Simulation summary

EAM (force field) predicts that B19 TiAu martensite ((001)-plane biaxial strain: +0.5%) has a mean atomic volume of 18 Å³/atom. Experimentally, unstrained TiAu (Pm-3m) has a volume of 17.23 Å³/atom (diffraction).
PET-OMat-S+D3(BJ) (machine-learned potential) gives InAlP$_{2}$ [P3m1] (-1.5% uniaxial strain parallel to [0001]) a mean atomic volume of 23 Å³/atom.
PBEsol gives BaSrTe$_{2}$ [P4/mmm] a mean atomic volume of 39 Å³/atom.
MS-B86bl gives Cu$_{5}$In [P$\bar{6}$2m] a mean atomic volume of 13 Å³/atom.
revTPSS predicts that BaRu$_{2}$Sb$_{2}$ [I4/mmm] has a mean atomic volume of 23 Å³/atom.
optB86b-vdW gives Pt$_{7}$Zn [Fm$\bar{3}$m] a mean atomic volume of 15 Å³/atom.
LDA predicts that BN (boron nitride) [P$\bar{6}$m2] (-4.5% uniaxial strain parallel to [1$\bar{1}$00]) has a mean atomic volume of 8 Å³/atom. Measurements on unstrained BN (F-43m) find a volume of 5.91 Å³/atom (diffraction).
PET-MAD-S 1.6 (machine-learned potential) predicts that CuGaSTe [I212121] has a mean atomic volume of 23 Å³/atom.
r2SCAN-L gives Au$_{2}$In$_{2}$Te$_{3}$Se [P1] a mean atomic volume of 31 Å³/atom.
LDA gives PbHgBr$_{2}$I$_{2}$ [C2/m] a mean atomic volume of 33 Å³/atom.
PET-OMat-S (machine-learned potential) predicts that K$_{2}$RhO$_{2}$F [P$\bar{3}$m1] has a mean atomic volume of 14 Å³/atom.
Tersoff (force field) predicts that bct elemental silicon [I4/mmm] (at p = 4 GPa) has a mean atomic volume of 20 Å³/atom. In the lab, Si (Fd-3m) at ambient pressure shows a volume of 20.02 Å³/atom (diffraction).
PBEsol+D3(BJ)+SOC gives In$_{2}$Al$_{2}$PAs$_{3}$ [Pmm2] a mean atomic volume of 24 Å³/atom.
WC predicts that TiIrRhGa [F$\bar{4}$3m] has a mean atomic volume of 14 Å³/atom.
rMS-RPBEl gives AgAl [Pm] a mean atomic volume of 17 Å³/atom. Measurements on AgAl (R-3m) find a volume of 17.18 Å³/atom (diffraction).
LDA gives ZrTeHI [R3m] a mean atomic volume of 22 Å³/atom.
r2SCAN predicts that cubic perovskite barium zirconium oxide (-1% uniaxial strain parallel to [001]) has a mean atomic volume of 15 Å³/atom. Experimentally, unstrained BaZrO3 (Pm-3m) has a volume of 14.73 Å³/atom (diffraction).
SG4 predicts that CdHgZn$_{2}$Te$_{4}$ [P$\bar{4}$2m] has a mean atomic volume of 31 Å³/atom.
HSE06 gives ScAuS$_{2}$ [R$\bar{3}$m] a mean atomic volume of 23 Å³/atom.
r2SCAN+rVV10 gives MoN$_{2}$ (molybdenum dinitride) [P6$_{3}$/mmc] (+1.2% uniaxial strain parallel to [11$\bar{2}$0]) a mean atomic volume of 9 Å³/atom.
PET-MAD-S 1.6 (machine-learned potential) predicts that IrPb$_{2}$ [Fm$\bar{3}$m] has a mean atomic volume of 24 Å³/atom.
PET-OMat-S (machine-learned potential) gives Ga$_{3}$P$_{2}$Sb [I$\bar{4}$m2] ((001)-plane biaxial strain: +2.4%) a mean atomic volume of 24 Å³/atom.
SevenNet-0+D3(BJ) (machine-learned potential) gives LiH$_{2}$I [P2$_{1}$/m] (remark: doubtful) a mean atomic volume of 18 Å³/atom.
PBEsol predicts that Au$_{3}$Ag$_{2}$In [P$\bar{6}$m2] has a mean atomic volume of 18 Å³/atom.
HSE06 gives Cu$_{2}$CoIrS$_{4}$ [Pm] (remark: doubtful) a mean atomic volume of 17 Å³/atom.
PBEsol predicts that CuAuMg6Zn4 [Imm2] has a mean atomic volume of 17 Å³/atom.
r2SCAN predicts that Zn2ScIn3O8 [R-3m] has a mean atomic volume of 12 Å³/atom.
HISS predicts that Cs2MoCl4Br2 [I4/mmm] has a mean atomic volume of 34 Å³/atom.
LDA predicts that InAsS [P2$_{1}$/m] (+2.4% uniaxial strain parallel to [100]) has a mean atomic volume of 21 Å³/atom.
r2SCAN gives AlB4P4Sb [I-4] a mean atomic volume of 14 Å³/atom.
r2SCAN+SOC gives La$_{2}$PdCuGe$_{2}$ [P$\bar{6}$m2] (+1.6% uniaxial strain parallel to [1$\bar{1}$00]) a mean atomic volume of 23 Å³/atom.
HSE06 predicts that Ge$_{3}$TaC [Pm$\bar{3}$m] has a mean atomic volume of 15 Å³/atom.